Within PBE+U, Ba2CaCr2O7 [No. 63] is found to have a volume of 13.5 Å³/atom.

Within PBE, ordered Sn0.25Si0.75O2 [No. 156] is found to have a density of 2.312 g/cm³, a mean distance to the nearest neighbour of 1.640 Å, a lattice constant a of 5.464 Å, a lattice constant c of 9.196 Å and a mean distance from the Sn site to its 4 nearest neighbours of 1.894 Å.

Within r²SCAN, ordered In0.2Al0.8Sb [No. 8] (remark: doubtful) is found to have a mean electron effective mass of 0.23 m_e.

An ultrathin sheet of ZrS2 (+1% uniaxial strain along a shortest lattice vector) was studied in PBE, where its ionization energy equals 6.45 eV.

In2AlAs3 [No. 156] was studied in PBEsol, where its density equals 5.061 g/cm³, its mean distance to the nearest neighbour equals 2.540 Å, its lattice constant a equals 4.208 Å, its lattice constant c equals 10.30 Å and its mean distance from the As site to its 4 nearest neighbours equals 2.578 Å.

Ru7Rh3 [No. 156] was studied in PBEsol, where its density of states within about 0.2 eV of the Fermi level equals 0.953 states/eV per atom.

Pb2MgS2Se [No. 156] was studied in PET-OMAD-S (machine-learned potential), where its shear modulus (Hill average) equals 29.95 GPa, its Young's modulus (Hill average) equals 76.26 GPa, its elastic constant C11 equals 87.00 GPa, its elastic constant C12 equals 33.00 GPa, its elastic constant C13 equals 43.39 GPa and its elastic constant C33 equals 92.92 GPa.

Ba2SnTiO6 [No. 123] (-0.5% uniaxial strain along [100]) was studied in PBEsol, where its calculated smallest direct gap equals 2.067 eV.

Within PBE, ordered Si0.5Ge0.5O2 [No. 4] is found to have a mean electron effective mass of 0.56 m_e.

Experiment gives CdGeP2 (I-42d) a formation enthalpy of -0.252 eV/atom. Within r2SCAN+rVV10, CdGeP2 [No. 160] (remark: doubtful: it includes the strain energy of another functional's geometry) is found to have a formation energy of 0.02 eV/atom.

Measurements on NaS (R-3m) find a volume of 26.23 Å³/atom (diffraction). NaS [No. 216] was studied in PBE, where its volume equals 31.9 Å³/atom.

Within PBE+U, Sr4RuMnO8 [Cmmm] is found to have a lattice constant a of 5.636 Å, a lattice constant b of 12.48 Å and a lattice constant c of 5.635 Å.

In experiments on MoC (phase not stated), the Debye temperature is 620 K. Within SevenNet-0 (machine-learned potential), cubic MoC [Fm-3m] is found to have a longitudinal speed of sound in a polycrystal of 6.886 km/s, a transverse speed of sound in a polycrystal of 2.085 km/s and an elastic Debye temperature of 323.1 K.

Within MEAM (force field), MnCo [No. 123] (-1% biaxial strain in the (110) plane) is found to have a volume of 11.3 Å³/atom.

Y3NiAlS7 [No. 173] (+2% biaxial strain in the (0001) plane, other dimensions held) was studied in PBE (remark: not the ground state; doubtful), where its calculated band gap equals 0.00 eV.

Within HSE06@PBE, a sheet of Sb2SSeI2 is found to have an electron affinity of 4.13 eV.

Within PBEsol, PbGe7 [No. 156] is found to have a density of states within about 0.2 eV of the Fermi level of 0.124 states/eV per atom.

A sheet of NbMoSe4 (-0.8% biaxial strain in its plane) was studied in LDA (VWN), where its density of states within about 0.2 eV of the Fermi level equals 0.710 states/eV per atom.

BaNCTeCl [No. 11] (+1.2% biaxial strain in the (100) plane) was studied in PBE, where its calculated band gap equals 2.76 eV.

Within PBEsol, ordered HgS0.5Se0.5 [No. 26] is found to have a volume of 27.2 Å³/atom.

Within MACE-MPA-0 (machine-learned potential), ω-Ti (+1.6% biaxial strain in the (11-20) plane) is found to have a lowest optical phonon at the zone centre (negative if imaginary) of 81.95 cm⁻¹.

Within HSE06+D3(BJ), ordered InP0.5Sb0.5 [No. 115] (P-4m2 order with 50% unlike pairs) (remark: doubtful: it includes the strain energy of another functional's geometry) is found to have an energy relative to the Pmm2 order of -0.119 meV/atom.

Within PBEsol, Li2SnBr4Cl2 [I4/mmm] (remark: doubtful) is found to have a hole mass (harmonic mean over directions) of 1.129 m_e.

Within PBEsol, ScSbSeTe2 [No. 44] is found to have a volume of 27.3 Å³/atom.

As measured, ZnS (16-layer polytype, P63mc) has a volume of 19.78 Å³/atom (diffraction). Within LDA, ZnS [No. 156] is found to have a volume of 18.7 Å³/atom.

Within PBE, Ba2TiNbO6 [No. 123] (-1% uniaxial strain along [100]) is found to have a lattice constant c of 8.187 Å, a density of 6.262 g/cm³, a mean distance to the nearest neighbour of 2.190 Å, a shortest distance from Ti to its first shell of neighbours of 2.022 Å, a longest distance from Ti to its first shell of neighbours of 2.055 Å and a mean transverse strain of 0.254 %.

In experiments on unstrained MgGeO3 (C2/c), the volume is 10.88 Å³/atom (293 K, diffraction). MgGeO3 [Cm] (+1% uniaxial strain along [100]) was studied in PET-OMat-S+D3(BJ) (machine-learned potential), where its volume equals 11.0 Å³/atom.

Measurements on CdS (F-43m) find a band gap of 2.42 eV (sphalerite, 298 K). zinc-blende CdS [F-43m] was studied in GW (G₀W₀@PBE), where its calculated band gap equals 1.87 eV.

Experiment gives BAs (F-43m) at ambient pressure a density of 5.22 g/cm³. Within rev-vdW-DF2, BAs [No. 194] (at 3 GPa) is found to have a lattice constant a of 3.368 Å, a lattice constant c of 6.812 Å, a density of 4.255 g/cm³, a mean distance to the nearest neighbour of 1.944 Å and a mean distance from the As site to its 3 nearest neighbours of 1.944 Å.

ordered Ge0.625Sn0.375 [No. 156] (-2% biaxial strain in the (11-20) plane) was studied in PBE, where its calculated band gap equals 0.00 eV.

Measurements on unstrained SiC (zincblende, F-43m) find an electron mass of 0.31 m_e. 3C-SiC [No. 216] (+1.5% uniaxial strain along [110], other dimensions held) was studied in PBE (remark: doubtful: the result may have an error that comes from the set-up or the analysis), where its mean electron effective mass equals 0.30 m_e.

Within PBE, Cr4GaAlC2 [No. 187] (+0.5% biaxial strain in the (0001) plane) is found to have a lattice constant a of 2.867 Å, a lattice constant c of 12.57 Å, a density of 6.098 g/cm³, a mean distance to the nearest neighbour of 2.139 Å, a shortest distance from Al to its first shell of neighbours of 2.673 Å and a longest distance from Al to its first shell of neighbours of 2.867 Å.